Calculated properties

Pb₃Sr (Pm3̄m), +3% biaxial strain parallel to (111) | SCAN | volume: 32.2 Å³ per atom; vs observed: unstrained Pb3Sr (P4/mmm): volume 30.84 Å³/atom (diffraction)
SnGeTi₂O₈ (Pmmm) | MACE-MPA-0 (machine-learned potential) | volume: 11.0 Å³ per atom
Al₃TiRu₂ (Pmmm) | GGA-PBE | volume: 14.5 Å³ per atom
hafnium disulfide (P4₂/nmc) | GGA-PBE | volume: 20.4 Å³ per atom
palladium diantimonide (Pa3̄) | optB88-vdW | volume: 24.6 Å³ per atom; vs observed: volume 22.45 Å³/atom (diffraction)
ordered PbS₀.₅Se₀.₅ (P4/mmm) | PET-OMAD-S (machine-learned potential) | volume: 27.1 Å³ per atom
AlTlAs₂ (P4/mmm), P = 1.5 GPa | revPBE | volume: 23.2 Å³ per atom
SnHfS₂Se₂ (P2/m) | LDA | volume: 22.8 Å³ per atom
ordered W₀.₁₂₅Mo₀.₈₇₅N (Cm), P = 9 GPa | MACE-MPA-0 (machine-learned potential) (remark: doubtful) | volume: 9.7 Å³ per atom
ZrTiN2 (P4/mmm) | GGA-PBEsol | volume: 10.7 Å³ per atom
Zn3SeTe2 (P3m1), +2% biaxial strain in the (0001) plane | r²SCAN | volume: 27.4 Å³ per atom
rock-salt ScN (Fm-3m) | GGA-PBE | volume: 11.5 Å³ per atom; vs observed: volume 10.94 Å³/atom (diffraction)